Computed values

[DFT (PBEsol)] LiLuNiSn [F-43m]: V/N = 16.2 Å³/atom
[DFT (PBEsol)] tetragonal AlRh2CaSi [I4mm, #107], pressure: 5 GPa: V/N = 16.5 Å³/atom
[DFT (PBEsol)] orthorhombic Al3BP4 [Amm2, #38]: V/N = 18.1 Å³/atom
[HISS] tetragonal Ni2Ag4Ti2B [I4/mmm, #139]: V/N = 15.4 Å³/atom
[DFT (PBEsol)] tetragonal ReLi3O4 [I-42m, #121], pressure: 10 GPa: V/N = 9.3 Å³/atom
[HSE06 hybrid DFT] hexagonal PdLaSi [P-6m2, #187], +2.4% strain applied along the [1-100] axis: V/N = 22.5 Å³/atom
[DFT (PBEsol)] rhombohedral GaInN2 [R3m, #160]: V/N = 13.4 Å³/atom
[r2SCAN meta-GGA] Ga3AlN2P2 [R3m]: V/N = 15.6 Å³/atom
[HISS] rhombohedral SnLa2MgO6 [R-3, #148], +1.6% strain applied along the [0001] axis: V/N = 12.8 Å³/atom
[r2SCAN+rVV10+SOC] monoclinic HfO2 [C2/m, #12]: V/N = 14.4 Å³/atom; vs lab value: HfO2 (P21/c): volume 11.53 Å³/atom (diffraction)
[HSE06 hybrid DFT] monoclinic Nb2NiO6 [C2/m, #12]: V/N = 12.1 Å³/atom; vs lab value: Nb2NiO6 (Pbcn): volume 11.16 Å³/atom (diffraction)
[r2SCAN meta-GGA] tetragonal MgCaBa [I4mm, #107], under biaxial strain of -1% in the (110) plane: V/N = 41.6 Å³/atom
[r2SCAN+SOC] Fr2ZnF5 [P4/mmm], +1% uniaxial strain along [110]: V/N = 22.7 Å³/atom
[rVV10] monoclinic Pb3SrO4 [Pm, #6]: V/N = 18.7 Å³/atom
[DFT (PBEsol)] trigonal HfSi2C3 [P3m1, #156]: V/N = 12.0 Å³/atom
[HSEsol] orthorhombic NiPtGeSi [Pmm2, #25], pressure: 7.5 GPa: V/N = 12.9 Å³/atom
[r2SCAN+D3(BJ)] orthorhombic Li2SiS3 [Cmc21, #36], pressure: 8 GPa: V/N = 16.6 Å³/atom
[PET-MAD-S 1.6 (machine-learned potential)] ZrCdGa2 [P4/mmm], at 1.5 GPa: V/N = 18.0 Å³/atom
[HSE06 hybrid DFT] hexagonal TiBe5 [P6/mmm, #191]: V/N = 9.3 Å³/atom
[GFN1-xTB (tight binding)] trigonal B2NP [P3m1, #156], under biaxial strain of +3% in the (11-20) plane: V/N = 9.4 Å³/atom
[DFT (PBEsol)] monoclinic TaInO4 [C2/m, #12], +0.75% strain applied along the [010] axis: V/N = 14.3 Å³/atom; vs lab value: unstrained TaInO4 (P2/c): volume 11.98 Å³/atom (diffraction)
[SevenNet-0 (machine-learned potential)] Mg6TiNb2Pb3 [C2/m]: V/N = 21.3 Å³/atom
[r2SCAN meta-GGA] Ti2GeC [R3m]: V/N = 13.3 Å³/atom
[HSE06 hybrid DFT] trigonal Si2GeSn [P3m1, #156]: V/N = 24.2 Å³/atom
[r2SCAN+SOC] In2Al2N3As [Pm]: V/N = 15.3 Å³/atom
[r2SCAN meta-GGA] tetragonal SrLi4N2 [I41/amd, #141]: V/N = 13.9 Å³/atom
[PET-OMAD-S+D3(BJ) (machine-learned potential)] monoclinic Mo3S2SeTe3 [Cm, #8], pressure: 4 GPa: V/N = 18.9 Å³/atom
[DFT-LDA] trigonal AlGa3As2Sb2 [P3m1, #156]: V/N = 25.0 Å³/atom
[r2SCAN+D3(BJ)-ATM+SOC] cubic ZnAg2Sc [Fm-3m, #225]: V/N = 17.2 Å³/atom
[SevenNet-0 (machine-learned potential)] monoclinic Zn2Cd2TeS3 [Cm, #8]: V/N = 25.2 Å³/atom
[BEEF-vdW] CdMoF6 [R-3]: V/N = 15.9 Å³/atom
[HSEsol] tetragonal CrVMoTaC2 [P4mm, #99]: V/N = 11.1 Å³/atom